Calculated properties

Task: estimate the PBEsol result for Al<sub>2</sub>GaInS<sub>6</sub> (space group R3, no. 146).
Answer: bulk modulus 94 GPa

Task: estimate the SevenNet-l3i5 (machine-learned potential) result for sapphire (alumina).
Answer: volume 8.8 Å³ per atom
Measurements on it find a volume of 8.48 Å³/atom (diffraction).

Q: What does PBEsol give for neutral antisite Ge on the Zn sublattice (site 2 of 2) in Zn<sub>2</sub>GeSiN<sub>4</sub> (space group Pc, no. 7) (32-atom cell, from the pure elements)?
A: The defect formation energy is 2.92 eV.

Task: estimate the EAM (force field) result for Mg<sub>6</sub>AuPt (space group P-6m2, no. 187).
Answer: volume 20.3 Å³ per atom

Task: estimate the PBEsol result for Ni-site Co (next to 4 Ni and 8 Zn) in Zn<sub>6</sub>AuNi<sub>5</sub> (space group Pmmm, no. 47) (1 in 10).
Answer: density of states within about 0.4 eV of the Fermi level 0.403 states/eV per atom

Task: estimate the PBE result for a neutral H interstitial in ordered Ba<sub>0.25</sub>Sr<sub>0.75</sub>F<sub>2</sub> (space group Pm-3m, no. 221) (24-atom cell).
Answer: net spin moment of the cell 1 μB and largest spin moment on one atom 0.256 μB

Task: estimate the PBEsol result for Ni-site Pd in Ni<sub>2</sub>PtFe (space group Cmmm, no. 65) (25% Pd).
Answer: density of states within about 0.4 eV of the Fermi level 1.004 states/eV per atom, spin polarisation near the Fermi level -53.91 %, net spin moment of the cell 8.779 μB and largest spin moment on one atom 2.985 μB

Task: estimate the PBE result for the (10-10) surface of SnGe (space group P63/mmc) (14.2 Å film).
Answer: mean distance to the nearest neighbour 2.882 Å, distance between the film's outermost nuclei 12.92 Å and shortest distance between two atoms 2.848 Å

Q: What does PBEsol give for C-site P in niobium carbide (space group I4/mmm, no. 139) (under +1.6% of biaxial strain in the (001) plane, 1 in 16)?
A: The substitution energy is 0.82 eV.

Q: What does rev-vdW-DF2 give for tin monoxide (space group Pmn2<sub>1</sub>, no. 31)?
A: The energy of formation is -1.37 eV per atom.
As measured, SnO (P4/nmm) has a formation enthalpy of -68.4 kcal/mol (single crystal, 298 K).

Task: estimate the PBEsol result for the (1 0 0) surface of tungsten phosphide (space group I4<sub>1</sub>md, no. 109) (4.8 Å film).
Answer: work function 4.94 eV

Task: estimate the MACE-MPA-0 (machine-learned potential) result for a neutral H interstitial in Cu<sub>2</sub>ZnCa<sub>3</sub>O<sub>6</sub> (space group P2/m, no. 10) (24-atom cell, from the pure elements).
Answer: defect formation energy -0.05 eV